- InB3P2Sb2 [P-4m2]: DFT-r2SCAN lowest zone-centre optic mode frequency (negative when imaginary) 75.00 1/cm
- BaCu$_{2}$GeSe$_{4}$ [I222]: DFT-HSE06 formation energy from the elements -0.9 eV atom⁻¹
- CdCl$_{6}$KRbSn [R3]: DFT-PBEsol formation energy from the elements -1.5 eV atom⁻¹
- BaSr3Co2Pd2N2 [Fmmm]: DFT-r2SCAN lowest zone-centre optic mode frequency (negative when imaginary) -32.39 1/cm
- AsCs$_{5}$CuSb [R3m]: rev-vdW-DF2 atomic volume 42 Å³ per atom
- N$_{2}$OZr$_{2}$ [I4/mmm]: DFT-r2SCAN bulk modulus B 157 GPa
- YGa [Cmcm]: DFT-PBEsol cell length a 4.279 angstrom, b 10.79 angstrom, cell parameter along the c axis 4.013 angstrom, crystallographic density D$_{x}$ 5.689 g/cc, average nearest-neighbor distance 2.800 angstrom; vs experimental value: a = 4.302, b = 10.86, c = 4.073 Å (on the paper's own axes)
- Cd4SnSe5 [I4/mmm]: DFT-r2SCAN formation energy from the elements -0.6 eV atom⁻¹
- Ca$_{3}$Hg$_{8}$Sr [Cm]: DFT-PBEsol (remark: doubtful: the reference from which the result counts may be unsound) energy relative to the composition-weighted average of CaHg$_{2}$ and SrHg$_{2}$ in their Imma forms 5.883 meV atom⁻¹
- Zr2TaN3 [Immm], on the lattice of Zr2VN3: r²SCAN-L density of states within about 0.2 eV of the Fermi energy 0.360 states/eV per atom
- AgPd$_{5}$V$_{2}$ [I4/mmm]: vdW-DF2 (remark: not the ground state) density of states within about 0.2 eV of the Fermi energy 1.135 states/eV per atom, spin polarization P close to the Fermi level 81.82 %, largest local magnetic moment (spin contribution) 1.833 μB
- Mg$_{3}$O$_{4}$Zn [Pm-3m], at 15 GPa: mBJ computed energy gap 4.6 eV
- RbMgH2F [P4/mmm], +2.25% uniaxial strain along [110], other dimensions held: SOGGA11 ε(0) 20
- Ga$_{2}$LaLuZr [I-4m2]: DFT-HSE06 density of states within about 0.2 eV of the Fermi energy 0.849 states/eV per atom, shear modulus (VRH average) 38.36 GPa, modulus of elasticity (Hill average) 96.88 GPa, single-crystal elastic constant C11 100.7 GPa, single-crystal elastic constant C12 49.29 GPa, single-crystal elastic constant C13 44.32 GPa
- Co$_{2}$LaSi$_{2}$Zr [P-3m1]: SevenNet-l3i5 (machine-learned potential) atomic volume 18 Å³ per atom
- Ga$_{3}$In$_{3}$PSb$_{5}$ [Cm]: PET-OMat-S+D3(BJ) (machine-learned potential) bulk modulus B 48 GPa
- HfLi$_{2}$Se$_{5}$Sr$_{2}$ [C2/m], -1.5% biaxial strain in the (001) plane: BEEF-vdW atomic volume 25 Å³ per atom
- F$_{5}$KZr [Immm], -1.5% biaxial strain in the (001) plane, other dimensions held: DD-r²SCANH computed lowest direct band-gap energy E$_{dir}$ 12.78 eV
- Bi$_{2}$O$_{5}$Zr [Cmc2$_{1}$]: PET-OMat-S (machine-learned potential) (remark: without LO-TO splitting) maximum zone-center phonon frequency (no LO-TO splitting) 789 1/cm
- Na$_{2}$PtSe$_{2}$ [Cmc2$_{1}$]: DFT-PBEsol atomic volume 22 Å³ per atom
- As$_{2}$In$_{3}$N [Cmc2$_{1}$]: DFT-r2SCAN maximum phonon frequency at Γ (simulation cell) 496.1 1/cm, energy relative to the composition-weighted average of InN and InAs in their P63mc forms 67.56 meV atom⁻¹
- CoCuPt [P4/nmm]: DFT-PBEsol (remark: without LO-TO splitting) maximum zone-center phonon frequency (no LO-TO splitting) 263 1/cm
- FeLaMnSi$_{2}$ [I-4m2]: MACE-MPA-0 (machine-learned potential) (remark: without LO-TO splitting) maximum zone-center phonon frequency (no LO-TO splitting) 352 1/cm
- Co$_{2}$MoTa [Cmmm]: DFT-PBEsol lowest zone-centre optic mode frequency (negative when imaginary) 65.11 1/cm, electron-phonon coupling constant λ 0.612, mean free path l$_{e}$ of conduction electrons at 300 K 4.617 nm
- F$_{2}$NiO$_{2}$ [P-1], +2.4% uniaxial strain along [010]: vdW-DF atomic volume 12 Å³ per atom
- Br$_{4}$HgPbTl$_{2}$ [C2/m]: SOGGA CBM effective mass 0.32 m_e
- Nb$_{4}$W [I4/m]: HSE12 (remark: doubtful: the k-mesh, or the interpolation on it, may be too coarse) lowest zone-centre optic mode frequency (negative when imaginary) 146.4 1/cm
- CuPd$_{2}$ [I4/mmm]: PET-OMAD-S (machine-learned potential) atomic volume 14 Å³ per atom
- C$_{4}$SiTaTi$_{2}$ [P3m1], -2.4% uniaxial strain along [0001], other dimensions held: DFT-PBEsol density of states within about 0.2 eV of the Fermi energy 0.269 states/eV per atom, ΔE vs. the undeformed cell 6.439 meV atom⁻¹, tension-positive uniaxial stress -6.919 GPa
- AsCuN$_{2}$ [I-42d]: DFT-HSE06 atomic volume 11 Å³ per atom
- PtSe$_{8}$SnZr$_{2}$ [P3m1], +2% biaxial strain in the (0001) plane: rVV10 (remark: without LO-TO splitting) maximum zone-center phonon frequency (no LO-TO splitting) 230 1/cm
- Cu$_{2}$HgS$_{4}$Ti [I-42m]: DFT-r2SCAN atomic volume 20 Å³ per atom